1. Pb4PBiO (I4mm): r2SCAN cell volume per atom 27.9 A^3/atom
2. Zr2PdAl3 (R-3m): EAM (force field) (remark: doubtful: it relaxed to a cell whose proportions differ from the given one's by over 8%) cell volume per atom 18.3 A^3/atom
3. ordered Nb0.5Ta0.5W2 (Cmmm): r2SCAN cell volume per atom 16.5 A^3/atom
4. zinc blende magnesium selenide: PET-MAD-S 1.6 (machine-learned potential) cell volume per atom 26.4 A^3/atom
5. NiIr3Co4 (C222): PET-OMat-S (machine-learned potential) cell volume per atom 12.2 A^3/atom
6. SrAlB2O6 (R-3): HSE06 cell volume per atom 11.0 A^3/atom
7. KAgH2F4 (I422): PBEsol cell volume per atom 12.0 A^3/atom
8. AlNbPt2 (P4/mmm): PET-OMAD-S (machine-learned potential) cell volume per atom 15.0 A^3/atom
9. BeSnPAs (I2_12_12_1): HSE06 cell volume per atom 20.9 A^3/atom
10. K2NbRuO6 (P4/mmm): PBEsol (remark: doubtful) cell volume per atom 12.0 A^3/atom
11. IrPdNi2Ge2 (P4mm): PBEsol cell volume per atom 13.1 A^3/atom
12. PtO2 (Pa-3): optB88-vdW (remark: doubtful: the cell isn't fully relaxed) cell volume per atom 10.3 A^3/atom
13. Ge2SiC (P-4m2), under an applied pressure of 3 GPa: TPSS cell volume per atom 16.4 A^3/atom
14. ordered PtCdS0.5Se1.5 (R3m): PBEsol cell volume per atom 19.3 A^3/atom
15. Zr3In2Ga (P4/mmm): r2SCAN cell volume per atom 20.9 A^3/atom
16. Ag2HgZrSTe3 (Cm): PET-OMAD-S (machine-learned potential) cell volume per atom 30.1 A^3/atom
17. gold monosulfide (C2/m), -1.5% (100) biaxial strain: LDA (remark: doubtful: it relaxed to a cell whose proportions differ from the given one's by over 8%) cell volume per atom 19.0 A^3/atom
18. HfSn3O8 (I-42m): BEEF-vdW cell volume per atom 11.9 A^3/atom
19. hexagonal diamond Sn (P63/mmc): GFN1-xTB (tight binding) cell volume per atom 34.5 A^3/atom; vs lab value: Sn (I41/amd): volume 27.06 Å³/atom (298 K, diffraction)
20. AgAl (Pmma): PET-OMAD-S (machine-learned potential) cell volume per atom 16.1 A^3/atom; vs lab value: AgAl (R-3m): volume 17.18 Å³/atom (diffraction)
21. ordered KLiTe0.25Se0.75 (Pm): r2SCAN cell volume per atom 25.4 A^3/atom
22. BeZn5Te6 (P3m1): MACE-MPA-0 (machine-learned potential) cell volume per atom 28.7 A^3/atom
23. BaLa2SnO6 (R3): r2SCAN cell volume per atom 16.9 A^3/atom
24. cubic Laves phase YbCo2, +1% (001) biaxial strain: SevenNet-0 (machine-learned potential) cell volume per atom 15.0 A^3/atom; vs lab value: unstrained YbCo2 (Fd-3m): volume 15.04 Å³/atom (diffraction)